Q: What does DFT-PBEsol give for a neutral In interstitial in ScInN2 (space group P-6m2) (32-atom cell, from the pure elements)?
A: The formation energy is 6.93 eV.

Task: estimate the DFT-PBEsol result for rhombohedral Mn3Fe4(0001) (space group #166) (t_film = 5.6 Å) (remark: doubtful).
Answer: work function 4.05 eV

Q: What does DFT-PBE give for In substituting for W in a sheet of WTe2 (1 in 12) (remark: doubtful)?
A: The substitution energy is 2.13 eV.

Task: estimate the DFT-PBEsol result for a neutral In vacancy in InAlO3 (space group R3c) (40-atom cell, from the pure elements).
Answer: formation energy 8.19 eV

Q: What does DFT (r2SCAN) give for tetragonal In2AlNSb2(100) (space group #119) (t_film = 8.2 Å)?
A: The work function is 4.33 eV.

Q: What does PBE+D3(BJ) give for a freestanding sheet of trigonal SnO2 (tin dioxide) (space group #164) (layer count 1)?
A: The ionization potential is 8.36 eV.
Measurements on SnO2 (P42/mnm) find an ionisation energy of 7.9 eV.

Q: What does DFT-PBE give for a freestanding sheet of α-germanium selenide (layer count 1)?
A: The electron affinity is 3.39 eV.
Experiment gives GeSe (Pnma) an electron affinity of 4.27 eV (ionisation energy less the band gap).

Task: estimate the HSE06@PBE result for rhombohedral CdZnSe2 (space group #160).
Answer: theoretical smallest direct gap 1.438 eV
Experimentally, CdZnSe2 (alloy, F-43m) has a band gap of 2.1 eV (experimental value quoted from Adachi's 2009 compilation).

Task: estimate the DFT-PBE result for the (100) surface of NiZnSn8 (space group C222) (12.9 Å film).
Answer: mean distance to the nearest neighbour 2.679 Å, distance between the film's outermost nuclei 12.22 Å and shortest distance between two atoms 2.577 Å

Task: estimate the DFT-PBEsol result for a (001) slab of CsI (cesium iodide) (t ≈ 8 Å, outermost Cs atoms replaced with Tl).
Answer: electron affinity 2.86 eV

Task: estimate the HSE06@PBE result for a freestanding sheet of 1T-hafnium diselenide (3L).
Answer: ionization potential 5.97 eV

Q: What does DFT-PBEsol give for L10-ordered MnGa(110) (t_film = 5.7 Å)?
A: The theoretical band gap is 0.00 eV.

Task: estimate the PBE+D3(BJ) result for a neutral Se-site vacancy (VSe) (site 4 of 6) in trigonal BiSbSe2 (space group #156) (36-atom cell, chemical potentials of the pure elements).
Answer: formation energy 1.86 eV

Task: estimate the WC result for tetragonal Pd5Au3 (space group #139).
Answer: formation energy -0.07 eV per atom

Q: What does DFT-PBE give for tetragonal Hf3ZrN4 (space group #123)?
A: The density of states within about 0.4 eV of the Fermi level is 0.318 states/eV per atom.

Q: What does WC give for tetragonal Pb2SSe(100) (space group #129) (t_film = 8.5 Å) (remark: doubtful: it includes the strain energy of another functional's geometry)?
A: The surface energy is 0.33 J/m².

Q: What does HSE06@PBE give for trigonal BN (boron nitride) (space group #156) (biaxially strained by +1% in the (0001) plane)?
A: The theoretical widest gap near the Fermi level is 5.575 eV and the theoretical gap between filled and empty levels is 5.575 eV.
In experiments on unstrained BN (phase not stated), the band gap is 6.0 eV.

Q: What does DFT-PBE give for the (11-20) surface of Na6SiTe (space group P-6m2) (13.3 Å film)?
A: The work function is 2.80 eV.

Q: What does PET-OMat-S (machine-learned potential) give for the (0001) surface of Rh3Si2 (space group P-3m1) (20.2 Å film)?
A: The surface energy is 1.66 J/m².

Q: What does DFT (r2SCAN) give for a Sn atom occupying a Ga lattice site (SnGa) in tetragonal Ga2Te5 (digallium pentatelluride) (space group #87) (1 out of 8)?
A: The theoretical widest gap near the Fermi level is 0.626 eV and the theoretical gap between filled and empty levels is 0.000 eV.
When Ga2Te5 (I4/m) is measured, the smallest direct gap is 1.36 eV (film, optical absorption corrected for scattering).

Task: estimate the MACE-MPA-0 (machine-learned potential) result for monoclinic Y2ScGaN4 (space group #8).
Answer: volume 13.1 Å³ per atom

Q: What does CHGNet 0.3.0 (machine-learned potential) give for CoAl (space group C2/m)?
A: The volume is 12.1 Å³ per atom.

Task: estimate the DFT-PBEsol result for orthorhombic RuCoNiPt2Al5 (space group #38).
Answer: net magnetic moment 0.10 μB per atom

Q: What does DFT (LDA) give for rhombohedral In2Ga2AlP5(11-20) (space group #160) (t_film = 7.9 Å)?
A: The theoretical smallest direct gap is 1.566 eV.